At the LDA level, GeSi2 (space group P2/m) shows a computed largest energy gap near the Fermi level of 0.440 eV and a computed HOMO-LUMO gap of 0.440 eV. At the r2SCAN level, a Se substitutional on As (4-fold site) in AlCa3Na3As4 (space group P6_3mc) (1 in 16) shows a computed largest energy gap near the Fermi level of 1.323 eV and a computed HOMO-LUMO gap of 0.000 eV. According to LDA, a Ge substitutional on Sn in SnMg2SiP4 (space group I-4) (1 in 8) has a computed largest energy gap near the Fermi level of 1.519 eV and a computed HOMO-LUMO gap of 1.519 eV. At the CAM-B3LYP level, MgSr2PoO6 (space group C2/m) (remark: doubtful) shows a computed largest energy gap near the Fermi level of 5.886 eV. At the mBJ level, WBaO4 (space group C2/c) shows a computed largest energy gap near the Fermi level of 5.837 eV and a computed HOMO-LUMO gap of 5.837 eV. According to r2SCAN+D3(BJ)-ATM, a neutral vacancy on the O sublattice (site 2 of 2) in BiYMg2O6 (space group R3) (40-atom cell) has a computed largest energy gap near the Fermi level of 1.757 eV and a computed HOMO-LUMO gap of 0.837 eV. According to OFR2, a Ga substitutional on B (next to 3 P and 1 Sb) in B3P2Sb (space group Imm2) (1 in 27) has a computed largest energy gap near the Fermi level of 0.615 eV and a computed HOMO-LUMO gap of 0.615 eV. According to HSE06, a neutral vacancy on the Tl sublattice in TlO3Cl (space group R3m) (35-atom cell) has a computed largest energy gap near the Fermi level of 5.784 eV and a computed HOMO-LUMO gap of 0.000 eV. According to HSE06, a neutral Ga-on-In antisite defect in ordered In0.4Ga0.6N (space group Imm2) (30-atom cell) has a computed largest energy gap near the Fermi level of 1.728 eV and a computed HOMO-LUMO gap of 1.728 eV. Experimentally, In0.4Ga0.6N (alloy, P63mc) has a band gap of 2.05 eV (film, optical transmission). According to LC-ωPBE, Sr2Cs2PAs (space group P4mm) has a computed largest energy gap near the Fermi level of 6.197 eV, a computed HOMO-LUMO gap of 6.197 eV, a Voigt–Reuss–Hill shear modulus of 10.10 GPa, an E_Hill of 26.26 GPa, a C11 of 44.12 GPa and a C12 of 6.29 GPa. At the r2SCAN level, Pb6S2SeTe3 (space group C2) shows a computed largest energy gap near the Fermi level of 0.775 eV and a computed HOMO-LUMO gap of 0.775 eV. At the HSE06+D3(BJ) level, a P substitutional on S (site 1 of 2) in AsS (space group P2_12_12_1) (1 in 16) shows a computed largest energy gap near the Fermi level of 1.349 eV, a computed HOMO-LUMO gap of 1.349 eV, a net spin magnetization integrated over the cell of 1 μB and a highest spin moment of any atom of 0.345 μB. Experiment gives undoped AsS (α-realgar, P21/c) a band gap of 2.4 eV. According to HSE06, a W substitutional on Mo (site 1 of 2) in Mo2AgLaO8 (space group I-4) (10% W) has a computed largest energy gap near the Fermi level of 4.315 eV and a computed HOMO-LUMO gap of 4.315 eV. At the HSE06 level, a Bi substitutional on Se (3-fold site) in Ga2Se3 (space group I4_1md) (1 in 24) shows a computed largest energy gap near the Fermi level of 1.545 eV and a computed HOMO-LUMO gap of 0.000 eV. When undoped Ga2Se3 (phase not stated) is measured, the band gap is 1.98 eV. At the DD-RSH-CAM level, a neutral O vacancy (site 3 of 3) in Rb2LiVO4 (space group Cmc21) (32-atom cell) (remark: doubtful) shows a computed largest energy gap near the Fermi level of 5.047 eV. Measurements on undoped Rb2LiVO4 (orthorhombic Cmc21) find a band gap of 3.8 eV (powder, UV-vis-NIR diffuse reflectance). According to HSE06, a neutral vacancy on the Ca sublattice in Mg2CaS3 (space group P-3m1) (24-atom cell) (remark: doubtful: the moment doesn't fit the electron count, so bands are partly filled on this k-mesh) has a computed largest energy gap near the Fermi level of 3.765 eV, a computed HOMO-LUMO gap of 0.000 eV, a net spin magnetization integrated over the cell of 1.485 μB and a highest spin moment of any atom of 0.141 μB.